Computed values

ordered AlP0.25As0.75 (Cm, no. 8), fixed Ga4PAs3 cell by PBE (remark: doubtful) -> average electron effective mass 0.33 m_0
O6 Sc2 Si1 Zn1 (P21/c, no. 14) by SevenNet-0+D3(BJ) (machine-learned potential) -> heat of formation -2.92 eV/atom
AuIn2Sn2Sb (R3m), -1.2% biaxial strain in the (0001) plane by PBEsol (remark: doubtful) -> strain energy 1.510 meV atom⁻¹
Hf2 Mo1 N4 Zr1 (P3m1, no. 156), 10 GPa by revPBE -> near-Fermi-level density of states (DOS, window half-width ≈ 0.2 eV) 0.382 states/eV per atom
ordered LiTa0.5Nb0.5O3 (R3, no. 146) by CHGNet 0.3.0 (machine-learned potential) -> volume 11.0 A^3/atom
Cr1 Nb1 S4 (P-6m2, no. 187) by LDA (remark: doubtful) -> lowest zone-center optical phonon frequency (negative if imaginary) 30.01 cm⁻¹
PbMgSSe (Pmm2) by LDA (remark: doubtful) -> harmonic mean of the directional hole effective masses 0.501 m_0
full-Heusler NbFe2Al (Fm-3m, no. 225) by SevenNet-0 (machine-learned potential) (remark: without LO-TO splitting) -> top zone-centre optical mode 304 cm⁻¹
In3P2Sb (C2221) by PET-OMAD-S (machine-learned potential) -> volume 28.1 A^3/atom
wurtzite AlN (P63mc) by LDA -> calculated minimum direct band gap 4.257 eV [observed: band gap = 6.3 eV (2H wurtzite, direct)]
ordered In0.25Ga0.75N (Pm, no. 6) by PBEsol0 -> calculated band gap 2.61 eV [observed: In0.25Ga0.75N (alloy, P63mc): band gap = 2.55 eV (film, 105 nm, 295 K, optical transmission)]
ordered Ta0.5Nb0.5P (Imm2, no. 44), under biaxial strain of +0.5% in the (001) plane by r2SCAN -> longest Nb–neighbour distance in the first coordination sphere 2.548 Å, ε⊥ (normal to the (001) plane) -0.393 %
TiNbAlC (P-3m1), +1.5% biaxial strain in the (0001) plane by PBE -> unit-cell parameter a 3.138 Å, unit-cell parameter c 13.75 Å, density 5.092 g/cc, avg. NN distance rNN 2.344 Å, min. Nb–1NN distance 2.188 Å, longest Nb–neighbour distance in the first coordination sphere 2.188 Å
ordered Si0.5Ge2.5C (P3m1, no. 156) by LDA -> heat of formation 1.04 eV/atom
As1 Sc1 (Fm-3m, no. 225), fixed ScSb cell by HSE06 -> calculated band gap 0.00 eV
beta-Si3N4, under biaxial strain of -1.2% in the (0001) plane by PBEsol -> low-frequency dielectric constant 8.2 [observed: unstrained Si3N4 (P63/m): static permittivity = 7.9 (ceramic, hot-pressed, at 10 GHz)]
B4 In1 P5 (Cm, no. 8) by PBE+D3(BJ) -> near-Fermi-level density of states (DOS, window half-width ≈ 0.2 eV) 0.083 states/eV per atom
Ag1 Cl6 Li5 (C2/m, no. 12), under biaxial strain of -2% in the (010) plane by LDA -> strain energy 3.626 meV atom⁻¹, average of the two in-plane principal stresses (tension taken as positive) -1.691 GPa
Ga6Se5S (Cm) by LDA -> calculated minimum direct band gap 0.848 eV
KNbO3 (Pm-3m), +2.25% biaxial strain in the (001) plane, other dimensions held by GW (G0W0@PBEsol) -> calculated band gap 2.40 eV
Al1 Zn1 (Cmmm, no. 65) by PBEsol -> density 4.835 g/cc, avg. NN distance rNN 2.635 Å, unit-cell parameter a 2.635 Å, unit-cell edge length b 5.035 Å, unit-cell parameter c 4.782 Å, mean Zn-site bond distance (CN = 10) 2.755 Å
A15 V3Si (Pm-3n), at 12 GPa by r2SCAN (remark: without LO-TO splitting) -> top zone-centre optical mode 385 cm⁻¹
Ag2 Au1 Cu3 (Fmm2, no. 42) by PBEsol (remark: doubtful) -> near-Fermi-level density of states (DOS, window half-width ≈ 0.2 eV) 0.267 states/eV per atom
Cu1 In1 P2 Se6, 2D slab, uniaxial strain of +2% parallel to the shortest primitive vector by r2SCAN -> ionization potential 5.17 eV
CrMoN2 (Pmm2) by r2SCAN -> calculated band gap 0.00 eV
Nd1 O4 Ta1 (P2/c, no. 13), under biaxial strain of -2% in the (010) plane by PBEsol (remark: doubtful) -> strain energy 10.53 meV atom⁻¹
PbSb2O6-type SrSb2O6 (P-31m), -3% uniaxial strain along [0001] by PBEsol -> calculated minimum direct band gap 3.148 eV
ordered NiSi0.25Ge0.75 (Cm, no. 8), -2.4% strain along the [100] axis, no transverse cell relaxation by PBEsol -> avg. NN distance rNN 2.362 Å, min. Si–1NN distance 2.313 Å, longest Si–neighbour distance in the first coordination sphere 2.375 Å
CoPt3Cu3 (Imm2), +1.5% biaxial strain in the (001) plane by PBEsol -> near-Fermi-level density of states (DOS, window half-width ≈ 0.2 eV) 1.190 states/eV per atom, spin polarisation near the Fermi level -42.03 %, largest local spin magnetic moment μ_spin 1.744 μ_B, strain energy 4.438 meV atom⁻¹, average of the two in-plane principal stresses (tension taken as positive) 3.860 GPa
Nb1 S4 W1, 2D slab, +3% in-plane biaxial strain by PBE (remark: without LO-TO splitting) -> top zone-centre optical mode 378 cm⁻¹
Ge2 Ni1 Pd3 Si2 (Pm, no. 6), under biaxial strain of +2% in the (001) plane by PBEsol -> unit-cell parameter a 5.664 Å, unit-cell edge length b 3.534 Å, unit-cell parameter c 5.922 Å, density 8.117 g/cc, avg. NN distance rNN 2.407 Å, min. Pd–1NN distance 2.360 Å
ordered Mg0.25Zn0.75S0.75Se0.25 (R3m, no. 160), +1.5% strain along the [1-100] axis, no transverse cell relaxation by PBEsol -> calculated minimum direct band gap 1.503 eV